Simulation summary

rhombohedral rubidium iodate (RbIO$_3$) in R3m, rhombohedral / HSE06 / computed band gap E$_g$: 3.78 eV [measured: optical gap = 4.0 eV (at an unstated temperature)]
monoclinic K$_2$Lu$_2$HfO$_6$ in C2/m, monoclinic / HSE06 / computed band gap E$_g$: 5.85 eV
orthorhombic NaCaYSe$_3$ in Imm2, orthorhombic, start: r²SCAN / GW (G0W0 from r²SCAN) / computed band gap E$_g$: 3.29 eV
tetragonal beryllium molybdate (BeMoO$_4$) in I-4, tetragonal / HSE06 / computed band gap E$_g$: 5.55 eV
hexagonal ordered LiSrSb$_{0.5}$P$_{0.5}$ in P-6m2, hexagonal / r²SCAN+rVV10 / computed band gap E$_g$: 1.33 eV
tetragonal lead hafnate (PbHfO$_3$) in I4cm, tetragonal / r2SCAN / computed band gap E$_g$: 3.11 eV [measured: PbHfO3 (perovskite, Pbam): band gap = 3.4 eV (optical measurement)]
monoclinic ordered TeBr$_{0.5}$Cl$_{0.5}$ in C2/m, monoclinic / HSE06+D3 / computed band gap E$_g$: 1.51 eV
rhombohedral BaGaH$_5$ in R32, rhombohedral / r2SCAN / computed band gap E$_g$: 3.14 eV
cubic LiCa$_4$B$_3$N$_6$ in Im-3m, cubic / HSE06 / computed band gap E$_g$: 3.34 eV
monoclinic CuScTe$_2$ in C2/m, monoclinic / HSE06+D3 / computed band gap E$_g$: 0.56 eV
tetragonal Rb$_6$CdBr$_8$F$_{32}$ in P422, tetragonal / HSE06 / computed band gap E$_g$: 4.55 eV
SnSbBr in P3m1 / HSE06 / computed band gap E$_g$: 1.50 eV
trigonal ZrTi$_2$S$_6$ in P-31m, trigonal / DD-r²SCANH with spin-orbit coupling / computed band gap E$_g$: 1.06 eV
monoclinic RuOsSi$_2$ in P2$_1$, monoclinic / r2SCAN / computed band gap E$_g$: 0.37 eV
orthorhombic potassium triselenide (K$_2$Se$_3$) in Cmc2$_1$, orthorhombic / DD-r²SCANH with spin-orbit coupling / computed band gap E$_g$: 1.89 eV
orthorhombic BaF$_6$ in Fddd, orthorhombic / r2SCAN / computed band gap E$_g$: 2.65 eV
LiSi2P3 in Cc / GW (G0W0 from r²SCAN) / computed band gap E$_g$: 1.66 eV
rhombohedral CaLa$_2$SnO$_6$ in R-3, rhombohedral / DD-r²SCANH with spin-orbit coupling / computed band gap E$_g$: 6.90 eV
rhombohedral CdAlSbTe in R3m, rhombohedral / HSE06 with spin-orbit coupling / computed band gap E$_g$: 1.44 eV
Li3PO2S2 in Pbca / HSE06 / computed band gap E$_g$: 4.87 eV
monoclinic tantalum oxyphosphate (TaO(PO$_4$)) in Cc, monoclinic / B3LYP / computed band gap E$_g$: 5.61 eV
rhombohedral antimony tribromide (SbBr$_3$) in R3, rhombohedral / HSE06 / computed band gap E$_g$: 3.24 eV
rhombohedral Cs$_2$Rb$_3$AgSb$_2$ in R3m, rhombohedral / HSE06 / computed band gap E$_g$: 1.53 eV
Na3MoO3F3 in R3 / DD-r²SCANH with spin-orbit coupling / computed band gap E$_g$: 8.06 eV
rhombohedral NaHgF$_3$ in R3c, rhombohedral / HSE06 / computed band gap E$_g$: 3.43 eV
orthorhombic HfNbSi in Pnma, orthorhombic / PBEsol / computed band gap E$_g$: 0.00 eV
orthorhombic silver bismuth tetraiodide (AgBiI$_4$) in Imma, orthorhombic / HSE06 / computed band gap E$_g$: 1.85 eV [measured: AgBiI4 (rudorffite, hexagonal setting, R-3m): band gap = 1.72 eV (powder, UV-vis diffuse reflectance)]
monoclinic Cd$_3$(SeO$_3$)$_2$(SeO$_4$) in P2$_1$, monoclinic / HSE06 / computed band gap E$_g$: 4.97 eV [measured: band gap = 4.39 eV (298 K, UV-vis diffuse reflectance)]
monoclinic Rb$_2$PbGeBr$_6$ in Pc, monoclinic / r2SCAN / computed band gap E$_g$: 2.28 eV
tetradymite-type Bi$_2$Te$_2$Se in R-3m, rhombohedral / HSE06 / computed band gap E$_g$: 0.71 eV [measured: band gap = 0.29 eV (maximum of Bi2Te3-Bi2Se3 alloy series, near this composition)]
tetragonal HgTh$_2$N$_2$ in I4/mmm, tetragonal / r2SCAN / computed band gap E$_g$: 0.00 eV
Ni3Zn5 in P4/mmm / r2SCAN / computed band gap E$_g$: 0.00 eV